PBE gives monoclinic Lu₂GaAlO₆ in C2/m, #12 a hole mass (harmonic mean over directions) of 2.190 m_e.

HSE06 gives diamond (C) (+3% (110) biaxial strain) a calculated band gap of 5.4 eV. Measurements on unstrained C (diamond, Fd-3m) find a band gap of 5.5 eV.

PBE gives hexagonal BaO in P6₃/mmc, #194 a density of 5.056 g/cm³, a mean distance to the nearest neighbour of 2.627 Å, a lattice constant a of 4.549 Å, a lattice constant c of 5.619 Å and a shortest distance from Ba to another atom of 2.627 Å. In the lab, BaO (rock salt, Fm-3m) shows a density of 5.992 g/cm³ (298 K, X-ray density).

r2SCAN gives hexagonal La₂HfN₂O₂ in P6̄m2, #187 a hole mass (harmonic mean over directions) of 0.648 m_e.

GFN1-xTB (tight binding) predicts that orthorhombic Pb₃Se₂Te in Immm, #71 (-2.4% uniaxial deformation along [010], cell otherwise fixed) has an energy relative to the unstrained cell of 15.86 meV/atom and a uniaxial stress, positive in tension of -8.012 GPa.

PBE predicts that hexagonal Zr₄AlSn in P6̄m2, #187 (remark: doubtful: it includes the strain energy of another functional's geometry) has an energy of formation of -0.4 eV/atom.

PBEsol predicts that tetragonal In₄NPAs₂ in P4̄2m, #111 (under an applied pressure of 1 GPa) has a change in volume of -1.344 %.

PBE gives cubic TaMo in Pm3̄m, #221 (+1.5% (111) biaxial strain) (remark: without LO-TO splitting) a top optical phonon of 221 cm-1.

r2SCAN predicts that an ultrathin sheet of HfS₃ (in-plane strain: +2.4%, biaxial) has a mean distance to the nearest neighbour of 2.329 Å, a height between the outermost atoms of 5.755 Å, a shortest distance from Hf to its first shell of neighbours of 2.589 Å and a longest distance from Hf to its first shell of neighbours of 2.772 Å.

PBEsol gives tetragonal MnFeCoNi in P4mm, #99 a density of 9.165 g/cm³, a mean distance to the nearest neighbour of 2.405 Å, a lattice constant a of 2.432 Å and a mean distance from the Co site to its 12 nearest neighbours of 2.428 Å.

PBEsol predicts that orthorhombic BaPbZr₂O₆ in Amm2, #38 (-2% (100) biaxial strain) has a calculated band gap of 3.4 eV.

PBEsol predicts that tetragonal ZrO₂ (-1% strain applied along the [001] axis) (remark: without LO-TO splitting) has a top optical phonon of 652 cm-1. Measurements on unstrained ZrO2 (tetragonal, P42/nmc) find a highest zone-centre phonon of 648 cm⁻¹ (powder, Raman spectroscopy).

LDA predicts that Sn3GeO4 in Cm (remark: doubtful: it includes the strain energy of another functional's geometry) has an energy of formation of -1.3 eV/atom.

r2SCAN0 predicts that rhombohedral Zn₅S₃SeTe in R3m, #160 has a calculated band gap of 2.1 eV.

PBEsol gives tetragonal K₂PbSnF₆ in P4/mmm, #123 an energy of formation of -2.4 eV/atom.

PET-MAD-S 1.6 (machine-learned potential) predicts that ScAlN2 in P4/mmm (+2% biaxial strain in the (001) plane) has a volume of 10 Å³/atom.

rev-vdW-DF2 predicts that orthorhombic ScBN₂ in Pmma, #51 has a volume of 10 Å³/atom.

HSE06@PBE gives MgBr2 in P42/mnm a calculated band gap of 4.5 eV. Experimentally, MgBr2 (P-3m1) has a band gap of 8.2 eV.

LDA predicts that Sc5SbSe4Te5 in Cm has a volume of 26 Å³/atom.

LDA predicts that orthorhombic SrTiO₃ in Imma, #74 (-0.8% (001) biaxial strain) has a mean electron mass of 0.56 m_e. Experimentally, SrTiO3 (Pm-3m) has an electron mass of 1.5 mₑ (a cyclotron mass, at a low temperature, by quantum oscillations, on electron-doped single crystals).

SevenNet-0 (machine-learned potential) predicts that cubic Co in Fm3̄m, #225 has a bulk modulus of 123 GPa. As measured, it has a bulk modulus of 187 GPa (fcc).

PET-OMAD-S (machine-learned potential) gives InGaBSb3 in P3m1 an elastic constant C44 of 7.44 GPa.

PBEsol predicts that TiPtIr2Si4 in Pm has a calculated band gap of 0.0 eV.

rev-vdW-DF2 predicts that trigonal LiBS₂ in P3m1, #156 (-2% strain applied along the [0001] axis) (remark: doubtful: the k-points may have missed a band edge, or a crossing of bands) has a mean electron mass of 0.42 m_e.

PET-OMat-S (machine-learned potential) predicts that orthorhombic TiFePt₂Ni₄ in Pmmm, #47 has a shear modulus (Hill average) of 97.45 GPa, a Young's modulus (Hill average) of 250.6 GPa, a Poisson's ratio (Hill average) of 0.286, a longitudinal speed of sound in a polycrystal of 5.222 km/s, a transverse speed of sound in a polycrystal of 2.860 km/s and an elastic Debye temperature of 407.0 K.

PBE gives Pd2Ge in Pnma a density of states within about 0.4 eV of the Fermi level of 0.229 states/eV per atom.

PBEsol gives TiNbSi4 in F222 (-2.25% biaxial strain in the (001) plane) a volume of 14 Å³/atom.

PBE gives hexagonal YFeCo₃B in P6/mmm, #191 a volume of 12 Å³/atom.

PBEsol predicts that monoclinic ScCu₃In₂O₆ in C2/m, #12 (+1.5% uniaxial deformation along [010], cell otherwise fixed) has a mean distance to the nearest neighbour of 1.911 Å, a shortest distance from O to its first shell of neighbours of 1.822 Å and a longest distance from O to its first shell of neighbours of 1.831 Å.

r2SCAN+D4 gives Zn5Se3Te2 in Imm2 a calculated band gap of 1.3 eV.

PBE gives ZrSi2O6 in C222 (+4.5% biaxial strain in the (001) plane) (remark: doubtful) a hole mass (harmonic mean over directions) of 2.232 m_e and an energy relative to the unstrained cell of 21.03 meV/atom.

LDA gives L12 Cu₃Ag (+2% (001) biaxial strain, out-of-plane dimension fixed) (remark: doubtful) a mean Fermi velocity of 8.487 10⁵ m/s.